DFT results

Compound, Symmetry, System, experiment, Method, Remark, Result
diamond cubic Si, -, "substitutional magnesium dopant (Mg_Si), net charge +1, spin state S = 3/2, defect symmetry ~Td", -, r2SCAN on HSE06 geometries, a mean over unlike nuclei or directions, sum of Mg atomic spin populations 0.30 electrons; sum of Si atomic spin populations 2.70 electrons
amorphous Al2O3 between W(110) electrodes, -, O atom (bonded to 1 Al at 1.77 Å and 1 W at 1.89 Å with an angle of 150°; 2.3 Å into the amorphous Al2O3 from the electrode's outer plane) in a stack, -, r2SCAN ΔSCF, "atoms' shifts narrowly missed their lab check; one small model of the interface; the stack has a lower, rebuilt form; the shift's zero is unsure by a few tenths of an eV", O 1s peak shift toward higher binding energy from the average position in a-Al2O3 at 3 to 5.5 Å from the metal surface -1.36 eV
amorphous InGaZnO4, -, "O atom (bonded to 2 Ga and 1 Zn; 2.00 Å from the defect) at an O vacancy (charge +2; the missing O was bonded to 2 Ga and 1 Zn; nearest metals Ga at 1.6 Å, Zn at 1.9 Å, Zn at 2.5 Å, Ga at 2.8 Å and Zn at 3.1 Å)", -, DFT-r2SCAN, such values missed their lab check; a learned potential made the glass; includes a lasting rearrangement of the glass, ¹⁷O quadrupole coupling constant (C_Q) 5.09 MHz; quadrupole asymmetry parameter η 0.66
fcc Ir, -, "migration of the Ag_Ir–V_Ir pair, path: the lowest for long-range travel", -, RPBE, the same calculation in PBEsol missed its lab check, "lowest principal value of the elastic dipole difference, saddle point minus orientation-averaged ground state (positive = expansive) -2.6 eV; middle eigenvalue of ΔP = P_saddle − ⟨P_ground state⟩, with ⟨ ⟩ the average over orientations (positive for lattice expansion) 6.0 eV; highest principal value of the activation elastic dipole tensor (saddle point minus orientation-averaged ground state, positive for expansion) 18.8 eV"
tolbachite (CuCl2), C2/m, -, "ordered moment = 0.5 μB (monoclinic layered, for Cu, 2 K, neutron powder diffraction)", r2SCAN+rVV10//rev-vdW-DF2, open d shells are described poorly without a U; only collinear orders in a small cell were searched, net magnetic moment per f.u. 1 Bohr magnetons; largest atomic magnetic moment 0.57 Bohr magnetons
sinoite (Si2ON2), -, gold interstitial defect (Au_i), -, DD-RSH-CAM, a lower state may be missing; the carriers may be the host's own; a charge may not be stable; a further charge may be stable; this method missed its lab check, q_max (stable charge states) 3 e
B-decorated Σ3 (111)[1-10] STGB of BCC W, -, "interstitial solute, areal density 5.75 nm⁻²", -, PBEsol + Landauer transport, the same calculation in r2SCAN missed its lab check on pure metals' clean boundaries; may not be converged, solute contribution to the specific grain boundary resistance 0.26 fΩ m²; resistance-area product 1.67 fΩ m²; R̄ 60.8 %; ballistic Landauer conductance per unit area 0.3637 ×10¹⁵ S/m²
lanthanum- and cerium-doped Pca2_1 HfO2 with the two dopants on 6.25% and 3.12% of the cation sites respectively and 1.56% of the O sites vacant for charge compensation, -, "zero stress, one Hf29La2CeO63 SQS supercell, coherent switching, oxygen moving across the cation planes, Pbcm pathway", -, r2SCAN+rVV10, -, mean anion–cation relative displacement 0.728 Å; effective anion charge averaged over the switching path -2.04 e
CH2CCHC adsorbed on Ru(10-15), -, -, -, optB88-vdW//rev-vdW-DF2, the same calculation in rev-vdW-DF2 missed its lab check, "E_f (vs. CH4(g), H2(g)) 3.10 eV"
CH3CH(ads) → CH3(ads) + CH(ads) on mixed-terminated (Al/Rh) RhAl(110), -, -, -, RPBE//rev-vdW-DF2, -, activation energy from the adsorbed reactant 1.37 eV
InAl7N8, Cm, "molybdenum interstitial defect (Mo_i), chemically ordered alloy", -, DD-RSH-CAM, a lower state may be missing; less sure for a partly filled d or f shell; this method missed its lab check, (0/1+) CTL above the VBM 4.70 eV; (0/1+) CTL below the CBM 0.53 eV
BHBr adsorbed on Mo(321), -, -, -, RPBE//rev-vdW-DF2, "the same calculation in rev-vdW-DF2 missed its lab check; some starts fell apart, so it may be short-lived", "formation energy E_f with respect to gaseous BH3, HBr and H2 -2.12 eV"
monoclinic HfO2, -, "vacancy–titanium defect pair (V_O–Ti_Hf), charge 0, spin 1, on the O site with 3 Hf at a mean 2.08 Å, about C1 symmetry, nucleus: Ti with 6 O at 2.04 to 2.26 Å, part of the defect and with the most spin", -, DFT-HSE06, "not checked against measurements; the sign means little, as η is near 1", e²qQ/h of ⁴⁷Ti -40.8 MHz; η 0.99
Rh, Fm-3m, "free-standing 0.76 nm thick (100) film, 4 atomic layers, with 6.9 N atoms/nm² adsorbed in an ordered layer on the top face, 300 K, current along [011]", -, DFT-r2SCAN, not checked against measurements, G_ball/W 12.3 G₀/nm; specific ballistic conductance Gb/A 1.26 ×10¹⁵ S/m²; Sharvin conductance per unit area relative to the bulk value 0.543; ratio of electrical conductivity to that of the bulk for a common constant relaxation time 0.339
the gas-phase dissociative ionization e⁻ + SiCpF → SiCp + F⁺ + 2 e⁻, -, -, -, r2SCAN-D4//ωB97X-D3(BJ), not checked against measurements, thermochemical threshold at 0 K 23.71 eV
hydrolytic cleavage of the gallium–arsenic bond of the GaAs model compound Ga(OH)2(H2O)-AsH2 by H2O in an aqueous medium, -, "model with 3 extra explicit waters, bond hydrolysis in pure water", -, r2SCAN-D4/SMD//B3LYP-D4, "this method missed its lab check; no saddle was found, so a constrained structure stands in for it; includes the metal's uptake of water; the metal may hold too few waters", G(TS2) − G(separated reactants) for the Ga–As bond-breaking step at 25 °C 90.7 kJ/mol
N substituting for one Si atom at a depth of 5.3 Å in Si-terminated ZrSi2(021), -, axes c < a < b, -, rev-vdW-DF2, this method missed its lab check on pure metals, "substitution energy of N for Si (N referenced to gas-phase NH3 minus 3/2 H2, Si to solid Si) 2.93 eV"
the gas-phase dissociative electron attachment e⁻ + ZnCl(NC4H8) → ZnCl + NC4H8⁻, -, ligand: pyrrolidino, -, r2SCAN-D4//ωB97X-D3(BJ), not checked against measurements, thermochemical threshold at 0 K 2.12 eV
"(0001)-cut slab of B4 (wurtzite, P63mc) ZnO with 3 cationic layers and vacuum on both sides", -, "2×2 supercell, 2 OH⁻ adsorbed on the positive surface and as many H⁺ on the negative surface per 36 Å² cell", -, one-shot HSE06 on r2SCAN+rVV10 orbitals and geometries, this method missed its lab check; sensitive to the arrangement of H; the k-mesh can miss a band edge, ionisation energy I from bulk Ev at the surface with positive bound charge 5.22 eV; ionisation energy from the bulk band edge (polarisation's negative face) 6.05 eV
amorphous SiO2 surface at a coverage of 4.1 OH per nm², -, "surface O atom (bonded to Si, and to S of the adsorbate; accepting an H bond from O; 0.9 Å below the adsorbate-free surface's top heavy atom) beside reacted SO2 (inserted into a surface Si-O bond), adsorbate coverage of 0.69 per nm²", -, r2SCAN on r2SCAN+rVV10 geometries, "one small patch, and a learned potential made the glass; the surface is metastable, as it has a lower form; other products may be lower", O Bader charge (ground state) -1.42 e; atoms-in-molecules (AIM) charge on O with the core vacancy present and its charge counted -0.83 e
gas-phase reaction AlH3(N(CH3)3) → AlH3 + N(CH3)3, -, -, -, ωB97M-V//PBE0-D3(BJ) in PySCF, this method missed its lab check, reaction enthalpy at 298 K 136.0 kJ/mol
bixbyite In2O3, -, "nitrogen interstitial defect (N_i), charge +2, C1 symmetry, local vibrational mode: the highest of 3", -, PBEsol at r2SCAN's lattice, "its lab check passed, but had no case like this", harmonic vibrational frequency 1120 cm⁻¹
an isolated pair of neutral Ti and Mn atoms, -, "lowest electronic state found, head-on collision, by centre-of-mass energy", -, scalar-relativistic Hartree-Fock, not checked against measurements, classical turning point at 10 eV 1.527 Å; classical turning point at 30 eV 1.173 Å; classical turning point at 100 eV 0.894 Å; classical turning point at 300 eV 0.693 Å; classical turning point at 1000 eV 0.505 Å; classical turning point at 3000 eV 0.3378 Å
anatase TiO2 co-doped with 1 La on Ti and 1 F on O sites per 16 formula units, -, "most stable configuration found, fully relaxed, Pm symmetry, ideal anatase axes, a ≤ b", -, DFT (LDA), "not checked against measurements; the cell is polar, so this may be a frozen ferroelectric's response; includes local shifts around the defects", point-charge polarization with formal ionic charges 2.6 μC cm⁻²
dissociative ionization of gaseous SiH3Br into SiH2Br + H⁺ + 2 e⁻ by electron impact, -, -, -, ωB97M-V//ωB97X-D3(BJ), not checked against measurements, thermochemical threshold at 0 K 17.33 eV
the gas-phase dissociative electron attachment e⁻ + CH2tBu → CH3C(CH)(CH3)2 + H⁻, -, parent molecule: neopentyl radical, -, r2SCAN-D4//ωB97X-D3(BJ), not checked against measurements; a ground state's spin is unsure, thermochemical threshold at 0 K 3.81 eV
CHNH2* dissociation into NH2* and CH* on Co(0001), -, -, -, harmonic transition-state theory on optB88-vdW//rev-vdW-DF2, the same calculation in rev-vdW-DF2 missed its lab check on barriers, "log10 of the forward rate constant in s⁻¹ at 200 °C 6.2; log10 of the forward rate constant in s⁻¹ at 300 °C 7.5; log10 of the forward rate constant in s⁻¹ at 400 °C 8.4; log10 kb (s⁻¹ per site, unit coverages) at 300 °C 1.9"
wurtzite AlN, P63mc, "Be on Al's site, charge -1, no free-carrier scattering, 1e20 defects/cm³, averaged over directions", -, r2SCAN + T-matrix and Boltzmann transport, this method missed its lab check on dopants that give free carriers, lattice thermal conductivity κL at 300 K in the mass-only approximation for defect scattering 291 W/mK
a free-standing (011) film of 8 cation layers cut from polar orthorhombic (Pca21) Hf0.5Zr0.5O2, -, "polar axis c, Hf and Zr in alternate planes, with 1 × (OH⁻ added on the positive face and H⁺ added on the negative face) per 37 Å² cell", -, HSE06 on r2SCAN+rVV10 geometries, this method missed its lab check; sensitive to the arrangement of H; the k-mesh can miss a band edge, ionisation energy I from bulk Ev at the surface with positive bound charge 8.23 eV; ionisation energy from the bulk band edge (polarisation's negative face) 6.80 eV
non-polar orthorhombic (Pbcn) HfO2 with Si on 3.12% of the cation sites, -, "stress-free, one quasi-random Hf31SiO64 cell", -, r2SCAN+rVV10, -, mean net Bader charge of Si 3.30 e; mean net Bader charge of Hf 2.74 e; mean net Bader charge of O -1.38 e
wurtzite-structure Al0.75Sc0.25N with 2.08% of its cation sites occupied by Y, -, "fully relaxed, single Al35Sc12YN48 SQS", -, r2SCAN+rVV10, -, CN_eff(Al) 4.0; average bond length of Al 1.904 Å; CN_eff(Sc) 4.0; average bond length of Sc 2.075 Å; CN_eff(Y) 4.0; average bond length of Y 2.187 Å
TS1 for cleavage of the Si–N bond of Si(NH2)2(OH)–NHSiH3 (silicon nitride cluster model) by aqueous HCl, -, "3 further explicit waters, etchant at 1 mol/L, its parts already together, associative path; at this point: Si-O forms and 3 H transfers", -, B3LYP-D4/C-PCM, -, internuclear distance of the scissile Si–N bond to the leaving group 1.732 Å; modulus of the imaginary frequency ωi 424 cm⁻¹; length of the forming Si–O bond 1.830 Å; entering group–reaction centre–leaving group angle 91 degrees